Simulation summary

cobalt disulfide in Pnnm, double counting: fixed, bands: r2scan, kelvin: 600
functional: r²SCAN+DMFT at 600 K with a fixed double counting, paramagnetic
paramagnet's gap by DMFT: 0.0 eV
expt.: CoS2 (Pa-3): band gap = 0 eV (a metal, no gap)

BrIZr in R3m
functional: r²SCAN+D4
magnetic moment: 0.00 μB/atom

I2O5W2 in C2/c
functional: r²SCAN+D4
theoretical band gap: 0.45 eV

magnesium scandium sulfide in Cmmm
functional: r²SCAN
formation energy: -1.94 eV/atom

LaIn3O6 in P21/m
functional: r²SCAN
formation energy: -2.26 eV/atom

AlB2Rh5Y2 in P4/mbm
functional: r²SCAN
density: 8.71 g/cm³
energy above competing phases: -26 meV/atom
cohesive energy: 6.06 eV/atom
states at Fermi level: 0.28 per eV per atom

Gd2MgO4 in Pbam
functional: r²SCAN
density: 7.45 g/cm³
energy above competing phases: 136 meV/atom
cohesive energy: 6.39 eV/atom

C14H6N6Se in P1
functional: G0W0@r²SCAN
theoretical excess of the least direct gap over the band gap by G0W0, before the exciton: 0.11 eV

BaP in P-62m
functional: HSE
theoretical least direct gap: 1.30 eV

Ca2Cl2S in R-3m
functional: derived from diffusion Monte Carlo on cohesion (with LDA's fixed nodes) and from the RPA on formation and cohesion (on r²SCAN's orbitals)
shortfall of the RPA's cohesive energy: 0.31 eV per atom

KMnSb in P4/nmm
functional: r²SCAN+rVV10
largest atomic moment: 4.25 μB
magnetisation: 0.00 T
lead of parallel spins over the best other order: -285 meV per magnetic atom
expt.: ordered moment = 4 μB (for Mn, give or take 0.1, at 11 K, by neutron diffraction, on a powder)

InN4Sc3 in P4/nmm
functional: r²SCAN
volume: 11.7 Å³/atom

BBeH2O5Y in P21/c
functional: r²SCAN+rVV10
shear modulus: 86 GPa
Young's modulus: 215 GPa

Ag2Fe4S7 in P21
functional: r²SCAN
shear modulus: 16 GPa
Young's modulus: 41 GPa

copper zinc germanium sulfide in Pc
functional: HSE
theoretical band gap: 2.01 eV
expt.: Cu2ZnGeS4 (phase not stated): band gap = 2.0 eV (direct)

Cu3GeO5 in P-1
functional: HSE
volume: 11.0 Å³/atom